DFT results

| formula | symmetry | system | method | remark | result | expt. |
|---|---|---|---|---|---|---|
| RuPb2TaO6 | Fm-3m | -3% biaxial strain in the (111) plane | DFT-PBE | - | length of lattice vector a 8.011 angstrom; density 10.27 g/cm3; average distance from each atom to its closest neighbor 2.147 angstrom; smallest first-neighbour distance of lead 2.767 angstrom; maximum distance from Pb to its first-shell neighbors 2.946 angstrom; relative change in the (111) interplanar spacing 3.736 % | - |
| Sr2CdTeS6 | I4/m | - | PET-OMat-S (machine-learned potential) | without LO-TO splitting | highest phonon wavenumber at q = 0 (without LO–TO splitting) 240 cm⁻¹ | - |
| Sc5InN6 | P2/m | - | SevenNet-l3i5+D3(BJ) (machine-learned potential) | - | formation enthalpy -1.73 eV atom⁻¹ | - |
| aluminum nitride (AlN) | - | - | DFT-PBE | - | computed bandgap 4.00 eV | band gap 6.02 eV (298 K, direct) |
| manganese chromium oxide (Mn3Cr3O8) | R-3m | - | vdW-DF-cx | not the ground state | density of states within about 0.4 eV of the Fermi energy 0.233 states/eV per atom; spin polarization near EF 64.42 %; highest spin magnetic moment among all atomic sites 4.337 μB | - |
| Cr2AlB2 MAB phase | - | (100)-plane biaxial strain: +0.5% | DFT-PBEsol | - | mean atomic volume 9.3 Å³ per atom | - |
| Cs2Pb2Cl3IBr2 | Pmm2 | +2% biaxial strain in the (001) plane, other dimensions held | PET-MAD-S 1.6 (machine-learned potential) | - | strain energy 4.695 meV per atom; average in-plane normal stress (+ tensile, − compressive) 0.883 GPa | - |
| Na2TaNbO6 | P4/mmm | - | optB88-vdW | - | average electron effective mass 0.40 m₀ | - |
| zirconium platinum silicide (ZrPtSi) | P4_2/mmc | - | SevenNet-0 (machine-learned potential) | - | mean atomic volume 19.6 Å³ per atom | ZrPtSi (Pnma): volume 16.17 Å³/atom (295 K, diffraction) |
| hafnium tungsten molybdenum nitride (HfW3Mo2N6) | P-3m1 | (0001)-plane biaxial strain: -1% | DFT-PBEsol | - | relative change in the (0001) interplanar spacing 0.593 % | - |
| potassium magnesium antimonide (KMgSb) | P4/nmm | - | GW (G0W0@PBE) | - | computed bandgap 1.96 eV | - |
| half-Heusler HfNiSn | F-43m | - | DFT (r2SCAN) | - | mean atomic volume 18.6 Å³ per atom | volume 18.77 Å³/atom (diffraction) |
| ordered PbSe0.5Te0.5 | P4/mmm | under 1.5 GPa | DFT (r2SCAN) | - | mean atomic volume 31.4 Å³ per atom | - |
| In2SSeTe | R3m | - | PBE+D3(BJ) | - | formation enthalpy -0.44 eV atom⁻¹ | - |
| ordered Cd0.25Zn0.75O | P3m1 | uniaxial strain ε = +3% along [0001] | DFT-PBEsol | without LO-TO splitting | highest phonon wavenumber at q = 0 (without LO–TO splitting) 555 cm⁻¹ | - |
| Cd2AsBr | - | sheet, +0.8% uniaxial strain in its plane, at right angles to a shortest lattice vector | PET-OMat-S (machine-learned potential) | - | strain energy 0.234 meV per atom; uniaxial stress as force per unit width (positive for tension) 0.218 N/m | - |
| HfSiO4 | P2 | - | DFT-PBEsol | - | lowest zone-center optical phonon frequency (negative if imaginary) 46.97 cm⁻¹; mean clamped-ion dielectric constant 2.948; long-wavelength refractive index n∞ averaged over polarisation directions 1.717 | HfSiO4 (phase not stated): electronic permittivity 3.8 |
| calcium titanium nitride (CaTiN2) | P-6m2 | at the lattice parameters of SrTiN2 | DFT-PBEsol | doubtful | density of states within about 0.2 eV of the Fermi energy 0.069 states/eV per atom | - |
| ordered Mg0.5Cd0.5Te | R3m | (0001)-plane biaxial strain: +0.75% | DFT-PBEsol | - | hole eff. mass (directional harmonic avg.) 0.247 m₀; strain energy 0.705 meV per atom; average in-plane normal stress (+ tensile, − compressive) 0.503 GPa | - |
| MgGeNBi | P3m1 | - | MACE-MPA-0 (machine-learned potential) | - | lowest zone-center optical phonon frequency (negative if imaginary) 99.57 cm⁻¹ | - |
| ordered InP0.5As0.5 | F-43m | - | GFN1-xTB (tight binding) | - | polycrystalline shear modulus in the Voigt-Reuss-Hill approximation 17.98 GPa; E_VRH 49.03 GPa; max. Γ phonon freq. (computed cell) 325.9 cm⁻¹; energy difference ΔE with respect to the R3m ordered configuration 0.052 meV per atom; isotropic Poisson ratio (VRH) 0.363; empirically estimated Vickers hardness 2.716 GPa | - |
| Hf3Zr2Si4N | R3m | - | SevenNet-l3i5 (machine-learned potential) | doubtful: it relaxed to a cell whose proportions differ from the given one's by over 8% | formation enthalpy -0.81 eV atom⁻¹ | - |
| Cu | Fm-3m | - | DFT-PBE | - | transverse elastic wave velocity in the polycrystal 2.401 km s⁻¹; elastic Debye temperature θD 350.7 K | transverse speed of sound 2.27 km/s (298 K), Debye temperature 310 K (fcc, X-ray diffraction) |
| gallium aluminum arsenide (GaAl2As3) | Imm2 | uniaxial ε_[100] = -3.6%, ε⊥ = 0 | mBJ | doubtful | average electron effective mass 0.35 m₀ | - |
| MoSSe | P-6m2 | - | GFN1-xTB (tight binding) | doubtful: it relaxed to a cell whose proportions differ from the given one's by over 8% | computed bandgap 0.52 eV | MoSSe (P3m1): optical gap 1.68 eV (film, 1 layer, photoluminescence) |
| wurtzite LiBr | P6_3mc | - | DFT-PBEsol | - | density 2.943 g/cm3; average distance from each atom to its closest neighbor 2.514 angstrom; length of lattice vector a 4.138 angstrom; c lattice constant 6.609 angstrom; ⟨dNN⟩ (Br site, 4-fold coordination) 2.516 angstrom | LiBr (Fm-3m): density 3.47 g/cm³ (single crystal, 298 K) |
| GeSi2 | Cm | +1.5% biaxial strain in the (001) plane, other dimensions held | DFT-PBEsol | - | average distance from each atom to its closest neighbor 2.394 angstrom; smallest first-neighbour distance of germanium 2.413 angstrom; maximum distance from Ge to its first-shell neighbors 2.468 angstrom | - |
| ordered Mg0.5Zn0.5O | P3m1 | uniaxial strain ε = -0.5% along [1-100] | RPBE | - | computed bandgap 1.75 eV | Mg0.5Zn0.5O (alloy): band gap 4.5 eV (film, metastable solid solution) |
| thallium telluride (Tl2Te5) | I4/m | - | DFT-PBEsol | - | elastic tensor component C44 6.12 GPa; isotropic Poisson ratio (VRH) 0.258; polycrystalline longitudinal elastic wave velocity vl 2.126 km s⁻¹; transverse elastic wave velocity in the polycrystal 1.215 km s⁻¹; elastic Debye temperature θD 124.6 K | - |
| ordered Sn0.125Ge0.875O | Cm | - | DFT (LDA) | doubtful: it includes the strain energy of another functional's geometry | formation enthalpy -1.34 eV atom⁻¹ | - |
| HfGeO4 | Cmmm | at the lattice parameters of TiGeO4 | DFT-PBE | - | mean clamped-ion dielectric constant 4.468; long-wavelength refractive index n∞ averaged over polarisation directions 2.114; lowest zone-center optical phonon frequency (negative if imaginary) -49.95 cm⁻¹ | - |
| ordered YSc0.5Ga0.5N2 | R3m | - | DFT-PBEsol | - | elastic tensor component C13 97.81 GPa; elastic tensor component C33 360.9 GPa; elastic tensor component C44 85.33 GPa | - |